Computed values

When tetragonal HfNi2Si2 (I4/mmm) is calculated with rMS-RPBEl, the DOS within ~0.4 eV of EF is 0.543 states/eV per atom.
We ran DFT (PBEsol) on tetragonal Ta2MoAlN2 (P4/nmm) and found that its DOS within ~0.4 eV of EF is 0.317 states/eV per atom.
When trigonal WTiC2 (P31m) is calculated with HISS, the calculated energy gap is 0.00 eV.
We ran r2SCAN meta-GGA on an Ir dopant on a Cu site (IrCu) in chalcopyrite copper aluminum diselenide (I-42d) (1 in every 10 substituted) and found that its net magnetic moment of the simulation cell (spin only) is 2 μB and its maximum spin magnetic moment on a single atom is 1.082 μB.
When the (10-10) facet of hexagonal Au7Cu2 (P-62m) (6.7 Å slab) is calculated with r2SCAN+D3(BJ) (remark: doubtful), the E_vac − EF is 5.15 eV.
When the (010) facet of monoclinic Ag2CdGeSeTe3 (Cm) (4.4 Å slab) is calculated with DFT (PBEsol), the E_surf is 0.33 J/m2.
We ran r2SCAN meta-GGA on Ba3Sr (C2/m) and found that its formation energy per atom is 0.03 eV per atom.
We ran DFT (PBEsol) on inverse Heusler Mn2CoGa (remark: doubtful) and found that its magnetic moment per atom is 0.51 μB/atom. When it is measured, the net moment is 0.512 μB/atom (at 2 K, by magnetometry, on a single crystal).
When a Zn dopant on a Cu site (ZnCu) in orthorhombic SrLuCuSe3 (Cmcm) (1 in every 6 substituted) is calculated with HSE06 hybrid DFT, the calculated largest eigenvalue gap in the neighborhood of the Fermi level is 1.947 eV and the calculated energy gap between occupied and unoccupied states is 0.000 eV.
When Sr5CaZn4Ga2 (P3m1) is calculated with AM05, the calculated energy gap is 0.00 eV.
We ran r2SCAN+rVV10 on the (100) facet of tetragonal Ba2CuGe2O7 (P-421m) (8.5 Å slab) and found that its magnetic moment per atom is 0.08 μB/atom.
When triclinic In4AlBP4As2 (P1) is calculated with DFT (PBEsol), the average electron effective mass is 0.07 m0.
When Ni5ZnP (P4/mmm) is calculated with HSE06 hybrid DFT, the DOS within ~0.4 eV of EF is 0.534 states/eV per atom.
When a Ti dopant on a Cr site (TiCr) in tetragonal chromium nitride (I4/mmm) (1 in every 16 substituted) is calculated with r2SCAN+rVV10 (remark: doubtful: the moment doesn't fit the electron count, so bands are partly filled on this k-mesh), the calculated energy gap between occupied and unoccupied states is 0.000 eV.
When the (100) facet of tetragonal MgAg2GeSe4 (I-4) (14.8 Å slab) is calculated with TASK, the conduction band minimum below the vacuum level is 4.82 eV.
We ran DFT-LDA on the (100) facet of orthorhombic MgZn4Se4Te (Imm2) (8.2 Å slab) and found that its IP is 5.59 eV.
We ran r2SCAN meta-GGA on Ca substituting for Sc (site 1 of 2) in Sc2GaAl3N6 (P4mm) (1 in 8) and found that its substitutional energy is 4.49 eV.
We ran RS-DDH on a neutral Se antisite on the Bi site (SeBi) in tetragonal MnBi2Se4 (I41/amd) (supercell of 28 atoms) and found that its calculated energy gap between occupied and unoccupied states is 0.148 eV and its maximum spin magnetic moment on a single atom is 4.351 μB.
When a neutral Si-on-Ni antisite in Ti3Ni3Ge2Si (P-62m) (27-atom cell, from the pure elements) is calculated with DFT (PBEsol), the formation energy is 0.93 eV.
When tetragonal BeZnSi2As4 (I-4) is calculated with HSE06 hybrid DFT, the calculated largest eigenvalue gap in the neighborhood of the Fermi level is 1.788 eV and the calculated energy gap between occupied and unoccupied states is 1.788 eV.
We ran DFT (PBEsol) on the (11-20) facet of rhombohedral CuGePS (R3m) (3.7 Å slab) and found that its IP is 5.46 eV.
We ran r2SCAN+SOC on tetragonal Ti2Mo2N3 (I4/mmm) and found that its DOS within ~0.4 eV of EF is 0.400 states/eV per atom.
When a N dopant on a Se site (NSe) (site 3 of 3) in a sheet of In8Te2Se3S3 (1 in every 6 substituted) is calculated with HSE06 hybrid DFT (remark: doubtful), the conduction band minimum below the vacuum level is 4.77 eV.
We ran SCAN+rVV10 on the (010) facet of triclinic CsLiCdO2 (P-1) (5.6 Å slab) and found that its IP is 3.81 eV.
We ran DFT (PBEsol) on a Li dopant on an Ag site (LiAg) in orthorhombic Au3Ag (Cmmm) (1 in every 8 substituted) and found that its DOS within ~0.4 eV of EF is 0.274 states/eV per atom.
We ran r2SCAN meta-GGA on Se substituting for O (6-fold site) in Cs2CaCd2O4 (C2/m) (1 in 12) and found that its substitutional energy is 1.51 eV.
When tetragonal U2Pt2In (P42/mnm) is calculated with r2SCAN meta-GGA, the magnetic moment per atom is 0.81 μB/atom.
We ran PET-OMAD-S (machine-learned potential) on hexagonal WMoGe2 (P-6m2) and found that its bulk modulus B is 197 GPa.
When trigonal Ti2AgAl3 (P3m1) is calculated with DFT (PBEsol), the formation energy per atom is -0.11 eV per atom.
When the (110) facet of tetragonal Sc2PdCu (P4/mmm) (6.9 Å slab) is calculated with r2SCAN meta-GGA, the E_surf is 1.38 J/m2.
We ran B3PW91 on monoclinic Cd3SSe2 (Cc) and found that its calculated energy gap is 1.98 eV.
When an isolated sheet of orthorhombic Ge2SSe (Pmc21) (1-layer slab) is calculated with DFT-LDA, the IP is 4.45 eV. In the lab, Ge2SSe (alloy, Pnma) shows an ionisation energy of 5.6 eV (XPS).